First-principles data

Measurements on unstrained GeS (Pnma) find a smallest direct gap of 1.6 eV (single crystal, room-temperature absorption). α-GeS (-2% uniaxial strain along [001]) was studied in GW (G0W0@PBE), where its computed smallest valence-to-conduction band gap at the same k-point equals 1.489 eV.
SiGe (Cm) was studied in HSE06, where its computed smallest valence-to-conduction band gap at the same k-point equals 1.618 eV.
Within HSE06, BiCu2SbS4 (P2_1/m) is found to have a computed smallest valence-to-conduction band gap at the same k-point of 1.627 eV.
Experiment gives BaSe (NaCl structure, Fm-3m) at ambient pressure a smallest direct gap of 3.66 eV (2 K, at X). Within GW (G0W0@PBE), rock-salt BaSe (Fm-3m) (at 0.5 GPa) is found to have a computed smallest valence-to-conduction band gap at the same k-point of 3.181 eV.
When AgI (P63mc) is measured, the band gap is 2.8 eV. Within HSE06, AgI (Fm-3m) is found to have a computed smallest valence-to-conduction band gap at the same k-point of 3.428 eV.
In experiments on CaS (Fm-3m), the smallest direct gap is 5.3 eV. rock-salt CaS (Fm-3m) was studied in HSE06@PBE, where its computed smallest valence-to-conduction band gap at the same k-point equals 4.478 eV.
Within HSE06@PBE, InGaAlP3 (Imm2) (+2% biaxial strain in the (001) plane) is found to have a computed smallest valence-to-conduction band gap at the same k-point of 2.124 eV.
InBAsP (Pmn2_1) (-0.8% biaxial strain in the (001) plane) was studied in HSE06@PBE, where its computed smallest valence-to-conduction band gap at the same k-point equals 0.857 eV.